- LaCdIn2Al4 in P4/mmm: PBEsol atomic volume 22.7 Å³/atom
- D019 InNi₃, at 8 GPa: HSE06 (remark: doubtful) atomic volume 12.4 Å³/atom
- C₆H₁₀Cl₄N₄Pt in #2, at 2 GPa: HSE06+D3 atomic volume 11.4 Å³/atom [expt.: C6H10Cl4N4Pt (P-1) at ambient pressure: volume 12.77 Å³/atom (293 K, diffraction)]
- NbGa12 in Im-3: PET-OMat-S (machine-learned potential) atomic volume 18.0 Å³/atom
- Al₄Co₃Ag in #123: PBEsol atomic volume 12.4 Å³/atom
- Li₃NbO₄ (lithium orthoniobate) in #121: PBEsol atomic volume 11.3 Å³/atom [expt.: Li3NbO4 (C2/m): volume 9.39 Å³/atom (20 K, diffraction)]
- CTe2 in P42/mnm: r²SCAN+D3(BJ) atomic volume 36.5 Å³/atom
- SnZr₂HfTe₈ in #10: HSE06+D3(BJ) atomic volume 28.9 Å³/atom
- Al₅TaTi₄ in #123, +0.8% biaxial strain in the (001) plane: PBEsol atomic volume 16.0 Å³/atom
- SnLi₂I₄ in #1, P1 order with 38% unlike pairs: PET-OMAD-S+D3(BJ) (machine-learned potential) atomic volume 30.0 Å³/atom
- Nb₅Si₃ (pentaniobium trisilicide) in #140, -1.2% biaxial strain in the (110) plane: r2SCAN atomic volume 15.8 Å³/atom [expt.: unstrained Nb5Si3 (I4/mcm): volume 15.91 Å³/atom (diffraction)]
- IrCr₅ in #123, at 4 GPa: SCAN+rVV10 (remark: doubtful) atomic volume 12.3 Å³/atom
- PtWHf₂ in #123: LDA atomic volume 17.3 Å³/atom
- Mg₂TiO₄ (magnesium orthotitanate) in #74, -1.6% biaxial strain in the (010) plane: PBEsol atomic volume 10.5 Å³/atom
- RuCaBa₂Se₆ in #87: SevenNet-0 (machine-learned potential) atomic volume 28.3 Å³/atom
- AlAg₃F₈ in #21, -1% uniaxial strain along [100]: r2SCAN atomic volume 15.3 Å³/atom